When LaNiO$_2$ in No. 123 is calculated with revTPSS, the B$_0$ is 159 GPa.
In the lab, As2Te3 (C2/m) shows a volume of 28.35 Å³/atom (300 K, diffraction). When α-As$_2$Te$_3$ is calculated with r²SCAN+D4, the volume is 29.6 Å^3/atom.
When Cu$_6$La$_4$MnS$_{10}$ in No. 2 is calculated with BEEF-vdW, the total magnetic moment per atom is 0.24 Bohr magnetons per atom.
In experiments on Cr2O12S3 (R-3), a = 8.124, c = 21.944 Å (diffraction). We ran revTPSS on Cr$_2$O$_{12}$S$_3$ in No. 148 and found that its lattice constant a is 8.194 Å and its c-axis length is 22.198 Å.